Computed values

HSE06 gives HgYCsSe3 [Cmcm] a volume of 32.2 A^3/atom. In experiments on HgYCsSe3 (Cmcm), the volume is 30.65 Å³/atom (153 K, diffraction). LDA gives Hg2SeS [P-4m2] a volume of 26.1 A^3/atom. HSE06 gives CaMnSnO4 [Pmc21] a volume of 12.2 A^3/atom. HSE06 gives SnHfO4 [P-421m] a volume of 12.3 A^3/atom. r2SCAN predicts that Pd2CuBe [P4/mmm] has a volume of 12.2 A^3/atom. r2SCAN gives Ca2BiF [P4/nmm] a volume of 26.0 A^3/atom. r2SCAN predicts that Mo3Ti [Immm] has a volume of 15.6 A^3/atom. r2SCAN predicts that mullite-type Al4Bi2O9 has a volume of 11.9 A^3/atom. In the lab, it shows a volume of 11.90 Å³/atom (diffraction). r²SCAN+U predicts that VCeO4F [Pnma] has a volume of 14.9 A^3/atom. r2SCAN predicts that TlMo6O17 [P-3m1] has a volume of 15.6 A^3/atom. r2SCAN gives BiAgSr [P63/mmc] a volume of 30.3 A^3/atom. In experiments on it, the volume is 29.10 Å³/atom (diffraction). rev-vdW-DF2 predicts that In3Te2Se2 [R-3m] has a volume of 28.3 A^3/atom. r²SCAN+rVV10 gives BaZnS2 [Pnma] a volume of 24.4 A^3/atom. optB86b-vdW gives Nb3MoSe8 [Pm] a volume of 21.4 A^3/atom. PBEsol gives Zn3Au3Ag2 [Immm] a volume of 15.7 A^3/atom. HSE06 gives SnTi2CaO6 [Amm2] a volume of 12.9 A^3/atom. HSE06+D3 gives Mg2SmH7 [P41212] a volume of 8.5 A^3/atom. HSE06 gives AlHg2AgS4 [I-42m] a volume of 23.6 A^3/atom. r2SCAN predicts that Bi4Ca3 [Cmcm] has a volume of 32.5 A^3/atom. HSE06 gives Nb3TiO6 [R-3] a volume of 12.9 A^3/atom. r²SCAN+rVV10 predicts that Cu2MgSiTe4 [I-42m] has a volume of 27.4 A^3/atom. r2SCAN predicts that Ba2YBiO6 [R-3] has a volume of 15.9 A^3/atom. Experimentally, Ba2YBiO6 (Fm-3m) has a volume of 15.73 Å³/atom (diffraction). r2SCAN predicts that AlZn3Sc4 [R-3m] has a volume of 18.7 A^3/atom. r²SCAN+rVV10 gives Tb5AsSe5 [C2/m] a volume of 25.9 A^3/atom.